DFT results

Formula & Symmetry & System & Method & Volume [Å³ per atom] & observed \\
\hline
MoN2 & P-6m2 & at 5 GPa & PET-MAD-S 1.6 (machine-learned potential) & 9.2 & - \\
Zn3SSeTe & Cm & - & DFT (r2SCAN) & 23.4 & - \\
AlGa2InO6 & R-3 & - & MACE-MPA-0 (machine-learned potential) & 10.8 & - \\
ZrAgAl & P-6m2 & +0.75% uniaxial strain along [0001] & SOGGA & 18.1 & - \\
MgCN2 & R-3m & - & SCAN+rVV10 & 10.6 & - \\
Ti3Pt & Pm-3n & - & optB86b-vdW & 15.7 & volume = 15.91 Å³/atom (diffraction) \\
InTl2Sc6S3 & C2/m & - & MACE-MPA-0 (machine-learned potential) & 21.2 & - \\
TiHf2C2 & R-3m & - & optB88-vdW & 14.0 & - \\
AgKF6 & R-3m & at 6 GPa & SCAN+rVV10 & 12.4 & - \\
Li3FrS2 & P-3m1 & - & r²SCAN+SOC & 33.6 & - \\
ThK2Br6 & P-31m & [11-20] axis strained uniaxially by +2% & rVV10 & 39.1 & - \\
HgW8 & I4/mmm & [001] axis strained uniaxially by +3.6% & DFT (LDA) & 16.0 & - \\
ordered In0.5Ga0.5Sb & P4/nmm & - & PET-OMAD-S (machine-learned potential) & 25.1 & - \\
As2SeSCl2 & Pm & - & rVV10 & 24.4 & - \\
Cd5MgS6 & C2/m & - & DFT (r2SCAN) & 19.9 & - \\
W2STe3 & Cm & - & optB88-vdW & 24.7 & - \\
AlZn2Au3 & Cmmm & - & hybrid DFT (HSE06) & 16.0 & - \\
NbSi3C4 & P3m1 & - & GFN1-xTB (tight binding) & 11.9 & - \\
NaCaP & F-43m & - & DFT (LDA) & 24.3 & - \\
La2W4PbSiGe2C2 & I4mm & - & MACE-MPA-0 (machine-learned potential) & 18.0 & - \\
NiCoIr2 & I-4m2 & - & DFT (LDA) & 12.0 & - \\
ordered Hf0.5Zr1.5Au & P4mm & - & r²SCAN+D3(BJ)-ATM & 20.7 & - \\
InKS & Pnma & - & r²SCAN+SOC & 27.4 & - \\
GaRh2Ba2 & R-3m & - & DFT-PBEsol & 31.7 & - \\